First-principles data

r2SCAN+rVV10 gives a two-dimensional (2D) nanosheet of ZrS2 (zirconium disulphide) [No. 186] (2 layers) a calculated lowest direct bandgap of 1.960 eV.
HSE06 hybrid DFT gives a thin (001)-oriented layer of PbSe (lead monoselenide) (about 9 Å thick, with Sr for the outermost Pb) a calculated lowest direct bandgap of 1.812 eV.
HSE06@PBE predicts that Janus SnSSe [P3m1] has a calculated lowest direct bandgap of 1.984 eV.
DFT (PBEsol) predicts that a (10-10)-oriented Sc2InN3 surface [No. 164] (11.1 Å film) has a calculated lowest direct bandgap of 0.390 eV.
HSE06@PBE gives a (1 0 0)-oriented In2GaP3 surface [No. 119] (8.1 Å film) a calculated lowest direct bandgap of 2.033 eV.
As measured, bulk ZrO2 (monoclinic, P21/c) has a smallest direct gap of 5.3 eV (electron energy loss spectroscopy). HSE06@PBE predicts that a (0 0 1)-oriented rutile-type zirconium(IV) oxide surface (6.5 Å film) has a calculated lowest direct bandgap of 6.005 eV.
HSE06@PBE gives MgHgI4 [No. 11] a calculated lowest direct bandgap of 2.530 eV.
rSCAN gives a sheet of PbBrI [R3m] (2 layers) a calculated lowest direct bandgap of 2.960 eV.
DFT (PBEsol) gives Al3PAs2 [No. 9] a calculated lowest direct bandgap of 1.558 eV.
HSE06@PBE predicts that the (10-10) surface of InAlO3 [P63/mmc] (11.3 Å film) has a calculated lowest direct bandgap of 3.051 eV.
WC gives the (110) surface of half-Heusler TiCoSb [F-43m] (12.5 Å film) a calculated lowest direct bandgap of 0.264 eV.
Experimentally, InS (Pnnm) has a smallest direct gap of 2.45 eV (single crystal, 290 K, electroreflectance). DFT (PBEsol) gives InS (indium(II) sulfide) [No. 58] a calculated lowest direct bandgap of 1.643 eV.